DFT results

CoPt, (11-20) film, about 8 Å thick ({110} on the underlying cubic axes); LDA; near-Fermi-level density of states (DOS, window half-width ≈ 0.2 eV): 1.315 states/eV per atom; DOS spin polarization near EF: -61.48 %; largest local magnetic moment (spin contribution): 1.972 Bohr magnetons
CHf2NTi2 (010) surface in Cmmm, #65, 7.6 Å film; PBE; near-Fermi-level density of states (DOS, window half-width ≈ 0.2 eV): 1.018 states/eV per atom
TiNbMo2 in Imm2, (010) surface, 6.6 Å film; r2SCAN+rVV10; near-Fermi-level density of states (DOS, window half-width ≈ 0.2 eV): 1.230 states/eV per atom
VNi2, (001) film, about 8 Å thick, with Pt for the outermost Ni; LDA; near-Fermi-level density of states (DOS, window half-width ≈ 0.2 eV): 1.071 states/eV per atom
NiCuAl2 in P4/mmm; PBE; near-Fermi-level density of states (DOS, window half-width ≈ 0.2 eV): 0.224 states/eV per atom; average band velocity magnitude at EF: 8.809 10⁵ m/s
FeYAsS in P4/nmm, (100) surface, 6.7 Å film; PBE (remark: doubtful); near-Fermi-level density of states (DOS, window half-width ≈ 0.2 eV): 0.392 states/eV per atom; DOS spin polarization near EF: 0.22 %
hcp aluminium (11-20) surface in P63/mmc, #194, 15.8 Å film; PBE; near-Fermi-level density of states (DOS, window half-width ≈ 0.2 eV): 0.441 states/eV per atom
WAs2 (tungsten diarsenide) in C2/m, #12, (100) face, 16.0 Å film; r²SCAN; near-Fermi-level density of states (DOS, window half-width ≈ 0.2 eV): 0.543 states/eV per atom
beta-nickel monoaluminide (110) surface, 12.2 Å film; PBE; near-Fermi-level density of states (DOS, window half-width ≈ 0.2 eV): 0.479 states/eV per atom
Co in Fm-3m, (001) surface, 5.2 Å film; revPBE; near-Fermi-level density of states (DOS, window half-width ≈ 0.2 eV): 1.428 states/eV per atom; DOS spin polarization near EF: -79.25 %; largest local magnetic moment (spin contribution): 1.855 Bohr magnetons
hcp scandium (10-10) surface in P63/mmc, #194, 17.2 Å film; PBEsol; near-Fermi-level density of states (DOS, window half-width ≈ 0.2 eV): 2.027 states/eV per atom
Al6CuRu2 (100) surface in C2/m, #12, 4.2 Å film; r²SCAN; near-Fermi-level density of states (DOS, window half-width ≈ 0.2 eV): 0.440 states/eV per atom
full-Heusler Co2MnSb (110) surface, 8.4 Å film; r2SCAN+rVV10; near-Fermi-level density of states (DOS, window half-width ≈ 0.2 eV): 0.493 states/eV per atom; DOS spin polarization near EF: -0.76 %; largest local magnetic moment (spin contribution): 3.866 Bohr magnetons
MgZr (11-20) surface in R-3m, #166, 9.1 Å film; optB88-vdW; near-Fermi-level density of states (DOS, window half-width ≈ 0.2 eV): 0.893 states/eV per atom
θ-Al2Cu (100) surface in I4/mcm, #140, 12.0 Å film; PBE; near-Fermi-level density of states (DOS, window half-width ≈ 0.2 eV): 0.357 states/eV per atom
GeHfV, (001) slab, about 7 Å thick (on the ordered crystal's own axes); MS2; near-Fermi-level density of states (DOS, window half-width ≈ 0.2 eV): 0.737 states/eV per atom
RuNiSi4 in P4/mmm, (101) surface, 12.7 Å film; PBE; near-Fermi-level density of states (DOS, window half-width ≈ 0.2 eV): 0.322 states/eV per atom
VTaO4 in I-4m2; PBE; near-Fermi-level density of states (DOS, window half-width ≈ 0.2 eV): 0.381 states/eV per atom; DOS spin polarization near EF: 89.78 %; largest local magnetic moment (spin contribution): 2.045 Bohr magnetons
Si8TaW3 (010) surface in Cmmm, #65, 7.9 Å film; PBEsol; near-Fermi-level density of states (DOS, window half-width ≈ 0.2 eV): 0.614 states/eV per atom
Cu3Au-type Cu3Pt (111) surface, 4.3 Å film; PBE (remark: doubtful); near-Fermi-level density of states (DOS, window half-width ≈ 0.2 eV): 0.477 states/eV per atom
L12 Fe3Ga in Pm-3m; PBE; near-Fermi-level density of states (DOS, window half-width ≈ 0.2 eV): 0.428 states/eV per atom; average band velocity magnitude at EF: 2.880 10⁵ m/s; DOS spin polarization near EF: -39.82 %; largest local magnetic moment (spin contribution): 2.358 Bohr magnetons [experimental value: Fe3Ga (Fm-3m): ordered moment = 1.7 μB (for Fe)]
Mo2Nb (100) surface in Fmmm, #69, 4.8 Å film; r²SCAN; near-Fermi-level density of states (DOS, window half-width ≈ 0.2 eV): 1.197 states/eV per atom
Mo2Si6W (001) surface in Immm, #71, 19.2 Å film; LDA; near-Fermi-level density of states (DOS, window half-width ≈ 0.2 eV): 0.329 states/eV per atom
PdPt4 (100) surface in C2/m, #12, 12.0 Å film; PBEsol; near-Fermi-level density of states (DOS, window half-width ≈ 0.2 eV): 1.786 states/eV per atom